Task: estimate the GGA-PBEsol result for LaNiO₂ in No. 166 (keeping the GdNiO₂ lattice).
Answer: average Fermi velocity 0.981 10⁵ m/s and largest local spin magnetic moment μ_spin 0.824 μ_B

Task: estimate the r²SCAN result for AgPdSn in No. 216.
Answer: enthalpy of formation -0.18 eV/atom

Task: estimate the LDA (VWN) result for SiAsS₃ in No. 12.
Answer: directionally averaged hole effective mass (harmonic mean) 1.077 m_0

Task: estimate the r2SCAN+SOC result for Y₃Cu₄Al₂ in No. 12.
Answer: near-Fermi-level density of states (DOS, window half-width ≈ 0.2 eV) 0.618 states/eV per atom

Q: What does GGA-PBEsol give for PtCo2GeSi2 in Amm2?
A: The near-Fermi-level density of states (DOS, window half-width ≈ 0.2 eV) is 0.532 states/eV per atom.

Task: estimate the r²SCAN result for Cs₂NaCrF₆ in No. 225.
Answer: shear modulus (VRH average) 21.14 GPa, E_Hill 54.52 GPa, elastic constant C11 62.37 GPa, elastic constant C12 33.53 GPa, elastic constant C44 27.33 GPa and largest local spin magnetic moment μ_spin 2.562 μ_B

Q: What does GGA-PBEsol give for Ti₅NbFe₆ in No. 71?
A: The atomic volume is 12.6 Å^3/atom.

Task: estimate the rev-vdW-DF2 result for GeSb2SeTe3 in Pm (-3% biaxial strain in the (001) plane, other dimensions held).
Answer: strain energy 17.67 meV per atom and average in-plane stress (tensile positive) -3.305 GPa

Task: estimate the TASK result for Cu₃ClI₂ in No. 44.
Answer: directionally averaged hole effective mass (harmonic mean) 0.711 m_0

Task: estimate the HSE06 result for Ba₄SnCl₁₀ in No. 87.
Answer: enthalpy of formation -2.40 eV/atom

Task: estimate the GLLB-SC result for C₆H₁₄S₅ in No. 5 (pressure: 3 GPa).
Answer: effective mass of electrons 1.19 m_0

Task: estimate the r²SCAN result for HfZr₂TiN₂ in No. 38.
Answer: enthalpy of formation -1.40 eV/atom

Task: estimate the WC result for Ca₂Ga₂O₅ in No. 46 (-1.2% [010] uniaxial strain).
Answer: computed direct gap Eg,dir 2.360 eV

Q: What does vdW-DF-cx give for Mg6Pd2AlGa in Pmm2 (-1% uniaxial strain along [010])?
A: The near-Fermi-level density of states (DOS, window half-width ≈ 0.2 eV) is 0.372 states/eV per atom.

Task: estimate the PET-MAD-S 1.6 (machine-learned potential) result for Mg2Y3 in P4/mmm.
Answer: enthalpy of formation -0.09 eV/atom

Q: What does r2SCAN+D3(BJ) give for S in No. 15 (-1.5% isotropic strain within the (100) plane)?
A: The computed direct gap Eg,dir is 2.466 eV.

Q: What does r2SCAN+D3(BJ) give for MoSeTe in No. 2 (remark: doubtful: it includes the strain energy of another functional's geometry)?
A: The enthalpy of formation is -0.51 eV/atom.

Task: estimate the PBEsol+D3 result for C6H5I2N in P212121 (+2% biaxial strain in the (010) plane, other dimensions held).
Answer: directionally averaged hole effective mass (harmonic mean) 5.765 m_0

Q: What does OFR2 give for Ti in No. 66?
A: The near-Fermi-level density of states (DOS, window half-width ≈ 0.2 eV) is 1.995 states/eV per atom.

Task: estimate the r²SCAN result for HgAlInS2Te2 in C2.
Answer: computed Eg 1.17 eV

Task: estimate the DD-r2SCANH result for Cs2AuRhF6 in Fm-3m (on the lattice of Cs2AgRhF6).
Answer: computed Eg 3.86 eV

Q: What does r²SCAN give for CoNi₃ in No. 59?
A: The near-Fermi-level density of states (DOS, window half-width ≈ 0.2 eV) is 1.128 states/eV per atom, the spin polarization near the Fermi level is -76.69 % and the largest local spin magnetic moment μ_spin is 2.030 μ_B.
As measured, CoNi3 (alloy, Fm-3m) has an ordered moment of 1.9 μB (for Co, neutron diffuse scattering).

Q: What does GGA-PBEsol give for PtBiSn₆ in No. 148?
A: The lowest zone-centre optic mode frequency (negative when imaginary) is 18.32 cm⁻¹.

Q: What does HSE06+D3(BJ) give for 1T-TiS₂ (remark: doubtful: it includes the strain energy of another functional's geometry)?
A: The enthalpy of formation is -1.55 eV/atom.
In experiments on it, the formation enthalpy is -407.1 kJ/mol (hexagonal, 298 K).